DFT results

crystal & space group & system & experiment & method & result \\
\hline
CrWO6 & P4/nmm, #129 & - & - & DFT-PBEsol & unit-cell parameter a 5.076 angstrom; c-axis length 8.614 angstrom; ρ_calc 4.965 g cm⁻³; ⟨dNN⟩ 1.747 angstrom \\
BaSiO3 & R-3m & -0.75% biaxial strain in the (0001) plane & unstrained BaSiO3 (P212121): density = 4.4 g/cm³ & DFT-HSE06 & unit-cell parameter a 5.493 angstrom; c-axis length 19.96 angstrom; ρ_calc 6.114 g cm⁻³; ⟨dNN⟩ 1.996 angstrom; shortest O–neighbor distance in the first coordination shell 1.784 angstrom; maximum first-shell bond length around oxygen 1.845 angstrom \\
L12 GaFe3 & - & - & a = 3.679 Å (diffraction) & DFT-r2SCAN & unit-cell parameter a 3.641 angstrom; ρ_calc 8.162 g cm⁻³; ⟨dNN⟩ 2.575 angstrom; shortest Fe–neighbor distance in the first coordination shell 2.575 angstrom; maximum first-shell bond length around iron 2.575 angstrom \\
TiZr2HfO8 & C222, #21 & +1.5% equibiaxial strain in (010) & - & DFT-PBEsol & unit-cell parameter a 5.640 angstrom; b lattice parameter 10.19 angstrom; c-axis length 5.646 angstrom; ρ_calc 5.495 g cm⁻³; ⟨dNN⟩ 2.018 angstrom; shortest O–neighbor distance in the first coordination shell 1.984 angstrom \\
87R-silicon carbide & R3m, #160 & uniaxial strain ε = +0.75% along [1-100] & unstrained SiC (84R, R3m): a = 3.08, c = 211.4 Å; unstrained SiC (carborundum): density = 3.17 g/cm³ & DFT-HSE06 & unit-cell parameter a 3.090 angstrom; c-axis length 218.5 angstrom; ρ_calc 3.221 g cm⁻³; ⟨dNN⟩ 1.884 angstrom; shortest Si–neighbor distance in the first coordination shell 1.883 angstrom; maximum first-shell bond length around silicon 1.891 angstrom \\
Al4GaIn3SbAs7 & Pm, #6 & +3.6% equibiaxial strain in (100) & - & DFT-HSE06 & unit-cell parameter a 7.071 angstrom; b lattice parameter 4.310 angstrom; c-axis length 14.34 angstrom; ρ_calc 4.539 g cm⁻³; ⟨dNN⟩ 2.541 angstrom; shortest As–neighbor distance in the first coordination shell 2.461 angstrom \\
tetragonal strontium hafnate & - & uniaxial strain ε = +1.5% along [110] & unstrained SrHfO3 (orthorhombic perovskite, Pnma): density = 7.6 g/cm³ & DFT-HSE06 & unit-cell parameter a 5.768 angstrom; c-axis length 8.228 angstrom; ρ_calc 7.622 g cm⁻³; ⟨dNN⟩ 2.180 angstrom; shortest Hf–neighbor distance in the first coordination shell 2.057 angstrom; maximum first-shell bond length around hafnium 2.093 angstrom \\
ZrTi2PtSi4 & Pm & +0.8% biaxial strain in the (001) plane & - & DFT-r2SCAN & unit-cell parameter a 4.945 angstrom; b lattice parameter 3.722 angstrom; c-axis length 7.019 angstrom; ρ_calc 6.354 g cm⁻³; ⟨dNN⟩ 2.477 angstrom; shortest Ti–neighbor distance in the first coordination shell 2.540 angstrom \\
AlVTi5C3 & R3m, #160 & uniaxial strain ε = -1% along [0001] & - & DFT-PBEsol & unit-cell parameter a 3.010 angstrom; c-axis length 47.94 angstrom; ρ_calc 4.681 g cm⁻³; ⟨dNN⟩ 2.227 angstrom; shortest Ti–neighbor distance in the first coordination shell 2.046 angstrom; maximum first-shell bond length around titanium 2.165 angstrom \\
CrTa2 & I4/mmm, #139 & - & - & DFT-r2SCAN & unit-cell parameter a 3.123 angstrom; c-axis length 9.728 angstrom; ρ_calc 14.48 g cm⁻³; ⟨dNN⟩ 2.670 angstrom; shortest Ta–neighbor distance in the first coordination shell 2.670 angstrom; maximum first-shell bond length around tantalum 3.363 angstrom \\
ZrCaSiGeO7 & P1, #1 & -2.4% equibiaxial strain in (001) & - & DFT-HSE06 & unit-cell parameter a 4.672 angstrom; b lattice parameter 5.460 angstrom; c-axis length 5.685 angstrom; ρ_calc 4.117 g cm⁻³; ⟨dNN⟩ 1.756 angstrom; shortest Ca–neighbor distance in the first coordination shell 2.258 angstrom \\
AuTlI4 & C2/m & at 1 GPa & - & DFT-r2SCAN & unit-cell parameter a 8.068 angstrom; b lattice parameter 13.85 angstrom; c-axis length 4.399 angstrom; ρ_calc 6.492 g cm⁻³; ⟨dNN⟩ 2.803 angstrom; shortest I–neighbor distance in the first coordination shell 2.652 angstrom \\
Hf2WS2Se4 & P3m1 & - & - & rev-vdW-DF2 & unit-cell parameter a 3.476 angstrom; c-axis length 19.76 angstrom; ρ_calc 7.395 g cm⁻³; ⟨dNN⟩ 2.597 angstrom; shortest W–neighbor distance in the first coordination shell 2.495 angstrom; maximum first-shell bond length around tungsten 2.496 angstrom \\
B2 RuV & Pm-3m, #221 & 8 GPa & RuV (Pm-3m) at ambient pressure: a = 3.003 Å (polycrystal, X-ray diffraction) & DFT-r2SCAN & unit-cell parameter a 2.959 angstrom; ρ_calc 9.746 g cm⁻³; ⟨dNN⟩ 2.562 angstrom; shortest V–neighbor distance in the first coordination shell 2.562 angstrom; maximum first-shell bond length around vanadium 2.562 angstrom; relative volume change -2.743 % \\
HgPb5Se6 & C2/m, #12 & - & - & DFT-HSE06 & unit-cell parameter a 7.493 angstrom; b lattice parameter 12.87 angstrom; c-axis length 7.535 angstrom; ρ_calc 8.317 g cm⁻³; ⟨dNN⟩ 2.954 angstrom; β (conventional cell) 109.9 deg \\
C-type lutetium pyrosilicate & - & 4.5 GPa & Lu2Si2O7 (C2/m): a = 6.762, b = 8.835, c = 4.711 Å (293 K, X-ray diffraction, on the paper's own axes); Lu2Si2O7 (thortveitite type, monoclinic, C2/m) at ambient pressure: density = 6.23 g/cm³ & DFT-HSE06 & unit-cell parameter a 6.723 angstrom; b lattice parameter 8.757 angstrom; c-axis length 4.685 angstrom; ρ_calc 6.373 g cm⁻³; ⟨dNN⟩ 1.721 angstrom; shortest Lu–neighbor distance in the first coordination shell 2.183 angstrom \\